{"formula": "Al2In5N7", "sg": "C2", "case": "neutral indium-site vacancy (VIn) (site 1 of 3), 28-atom cell", "xc": "DFT (PBEsol)", "mean outward shift of the defect site's first shell of neighbours [Å]": 0.207, "largest shift of a host atom [Å]": 0.251}
{"formula": "HfN3Ti2", "sg": "I4/mmm", "case": "neutral nitrogen-site vacancy (VN) (next to 4 Hf and 2 Ti), 30-atom cell, from the pure elements", "xc": "DFT (PBE)", "defect formation energy [eV]": 3.11}
{"formula": "ordered MoGe0.5Si1.5(010) surface", "sg": "Amm2", "case": "9.1 Å film", "xc": "DFT (PBEsol)", "mean distance to the nearest neighbour [Å]": 2.543, "distance between the film's outermost nuclei [Å]": 7.161, "shortest distance between two atoms [Å]": 2.500}
{"formula": "SnGeSi2O8", "sg": "P-1", "xc": "MACE-MPA-0 (machine-learned potential)", "energy of formation [eV per atom]": -2.22}
{"formula": "CdS2SeZn2(100) surface", "sg": "Imm2", "case": "8.0 Å film", "xc": "PBE+D4", "electron affinity [eV]": 4.01}
{"formula": "AlGaN3Sc(010) surface", "sg": "C2/c", "case": "13.9 Å film", "xc": "DFT (r2SCAN)", "electron affinity [eV]": 2.63}
{"formula": "AsCdHgI(11-20) surface", "sg": "R3m", "case": "9.2 Å film", "xc": "DFT (PBEsol)", "calculated band gap [eV]": 1.29}
{"formula": "H5La2", "sg": "I41/amd", "xc": "revPBE", "density of states within about 0.4 eV of the Fermi level [states/eV per atom]": 0.185}
{"formula": "NbO4V", "sg": "P-421m", "xc": "DFT-LDA", "net moment [μB per atom]": 0.33}
{"formula": "Al3As2Ga4InSb6", "sg": "Pm", "case": "neutral aluminum-site vacancy (VAl) (next to 2 As and 2 Sb), 32-atom cell, from the pure elements", "xc": "DFT (PBEsol)", "remark": "doubtful", "defect formation energy [eV]": 2.30}
{"formula": "phenacite-type germanium(IV) nitride(0001) surface", "case": "4.7 Å film", "xc": "DFT (r2SCAN)", "surface energy [J/m²]": 2.37}
{"formula": "InGaAs2", "sg": "P3m1", "case": "(11-20) surface, 4.1 Å film", "xc": "BLYP", "calculated band gap [eV]": 1.77, "measured": "Ga0.5In0.5As (alloy): band gap = 0.8 eV (polycrystal, 100 K, direct, n = 5e16 to 2.5e18 cm-3, photoconductivity)"}
{"formula": "Sb2S3 (antimony(III) sulfide)", "sg": "R-3m", "case": "isolated sheet, 1 layer", "xc": "PBE+D3(BJ)", "cleavage energy [J/m²]": 0.35}
{"formula": "Ga2Al4SbPAs4", "sg": "C222", "xc": "DFT (PBE)", "Vickers hardness (empirical estimate) [GPa]": 5.852, "longitudinal speed of sound in a polycrystal [km/s]": 5.365, "transverse speed of sound in a polycrystal [km/s]": 3.109, "elastic Debye temperature [K]": 355.4}
{"formula": "AlBN2(010) surface", "sg": "Pmc21", "case": "5.0 Å film", "xc": "DFT (PBEsol)", "surface energy [J/m²]": 2.81}
{"formula": "B1 zinc(II) oxide", "case": "gallium-for-zinc substitution (GaZn), 1 in 16", "xc": "DFT (PBE)", "substitution energy [eV]": 0.17}
{"formula": "LiGeSi", "sg": "R3m", "xc": "DFT (PBE)", "density of states within about 0.2 eV of the Fermi level [states/eV per atom]": 0.290, "mean Fermi velocity [10⁵ m/s]": 7.488}
{"formula": "PtGe2 (platinum digermanide)", "sg": "Pnnm", "case": "(010) facet, 15.5 Å film", "xc": "AM05", "work function [eV]": 4.55}
{"formula": "zinc-blende SiGe", "sg": "F-43m", "case": "(110) surface, 13.8 Å film, hydrogen-capped", "xc": "HSE06@PBE", "electron affinity [eV]": 3.27}
{"formula": "Cu2O6PtW", "sg": "R-3", "case": "neutral tungsten-site vacancy (VW), 40-atom cell", "xc": "vdW-DF-cx", "remark": "doubtful: the moment doesn't fit the electron count, so bands are partly filled on this k-mesh", "net spin moment of the cell [μB]": 2.252, "largest spin moment on one atom [μB]": 0.181}
{"formula": "Cd5S3SeTe", "sg": "R3m", "xc": "DFT (PBEsol)", "volume [Å³ per atom]": 27.1}
{"formula": "Al2Ga2GeO8", "sg": "C2/m", "xc": "DFT (PBEsol)", "volume [Å³ per atom]": 10.3}
{"formula": "MoSi4Ti2W", "sg": "Pmm2", "case": "germanium-for-silicon substitution (GeSi) (next to 1 Mo, 6 Si, 4 Ti and 1 W), under +1.5% of biaxial strain in the (001) plane (on the ordered crystal's own axes), 12.5% Ge", "xc": "DFT (r2SCAN)", "density of states within about 0.4 eV of the Fermi level [states/eV per atom]": 0.398}
{"formula": "SrFe2As2 (strontium iron arsenide)", "sg": "I4/mmm", "case": "(101) facet, 7.5 Å film", "xc": "DFT (r2SCAN)", "remark": "doubtful", "work function [eV]": 4.16}
{"formula": "InN3ScY", "sg": "P3m1", "xc": "DFT (PBEsol)", "lattice constant a [Å]": 3.321, "lattice constant c [Å]": 7.946, "density [g/cm³]": 6.362, "mean distance to the nearest neighbour [Å]": 2.305, "shortest distance between two atoms [Å]": 2.249}
{"formula": "Ag3Br4Cu", "sg": "P-43m", "xc": "AM05", "calculated band gap [eV]": 0.91}
{"formula": "Ga2TeSe", "sg": "R3m", "case": "sheet, 1 layer", "xc": "PBE+D3(BJ)", "energy of formation [eV per atom]": -0.35}
{"formula": "Cd (cadmium metal)", "sg": "Fm-3m", "xc": "PET-OMat-S (machine-learned potential)", "volume [Å³ per atom]": 22.7, "measured": "Cd (P63/mmc): volume = 21.59 Å³/atom (diffraction)"}
{"formula": "C3Ta2V(110) surface", "sg": "I4/mmm", "case": "6.5 Å film", "xc": "DFT (PBE)", "density of states within about 0.2 eV of the Fermi level [states/eV per atom]": 0.524}
{"formula": "HfN3TiZr", "sg": "P3m1", "case": "neutral antisite hafnium on the titanium sublattice (HfTi), 24-atom cell, from the pure elements", "xc": "DFT (PBE)", "remark": "doubtful: it includes the strain energy of another functional's geometry", "defect formation energy [eV]": -0.04}
{"formula": "GeN8Si4Sn", "sg": "Pm", "xc": "DFT (PBE)", "density [g/cm³]": 4.144, "mean distance to the nearest neighbour [Å]": 1.772, "lattice constant a [Å]": 7.890, "lattice constant b [Å]": 3.038, "lattice constant c [Å]": 7.966, "β of the conventional cell [°]": 119.3}
{"formula": "AsGa2InP2", "sg": "Cm", "case": "neutral arsenic-site vacancy (VAs), 36-atom cell", "xc": "DFT (r2SCAN)", "remark": "doubtful: the moment doesn't fit the electron count, so bands are partly filled on this k-mesh", "net spin moment of the cell [μB]": 0.664, "largest spin moment on one atom [μB]": 0.089}